DFT results

formula & space group & system & experimental value & method & remark & highest phonon wavenumber at q = 0 (without LO–TO splitting) [cm⁻¹] \\
\hline
indium monoselenide & I4/mcm & in the InTe lattice & unstrained InSe (gamma (layered), R3m): highest zone-centre phonon 227 cm⁻¹ (Raman) & DFT (PBEsol) & without LO-TO splitting & 213 \\